DFT results

| compound | space group | case | experimental value | method | result |
|---|---|---|---|---|---|
| As1 Pd1 Rh1 | P4/nmm | - | - | PBEsol | ρλ along the c-axis 43.45 10⁻¹⁶ Ω m² |
| Mg3CdTeS3 | R3m | -1% uniaxial strain along [11-20] | - | LDA | V/N 25.1 Å³ per atom |
| scheelite-type scandium vanadate | I4₁/a | (110) biaxial strain, ε∥ = +2%, ε⊥ = 0 | unstrained ScVO4 (I41/amd): optical gap 3.49 eV (77 K, lowest band of the luminescence excitation spectrum) | TASK | calculated smallest direct gap 3.066 eV |
| Cd5 Hg1 Se4 Te2 | P3m1 | - | - | r2SCAN | enthalpy of formation -0.60 eV atom⁻¹ |
| cubic barium chloride | - | - | - | r2SCAN | calculated energy gap 6.10 eV |
| MgHg2Te3 | Imm2 | at 2 GPa | - | PBEsol+D3(BJ) | frequency of the lowest Γ-point optical mode (negative values denote imaginary frequencies) 15.32 cm-1 |
| RbHgScF6 | P312 | - | - | N12 | me* 1.08 mₑ |
| Fe1 Ni1 Si2 | P4/mmm | - | - | HSE06 | bulk modulus B0 198 GPa |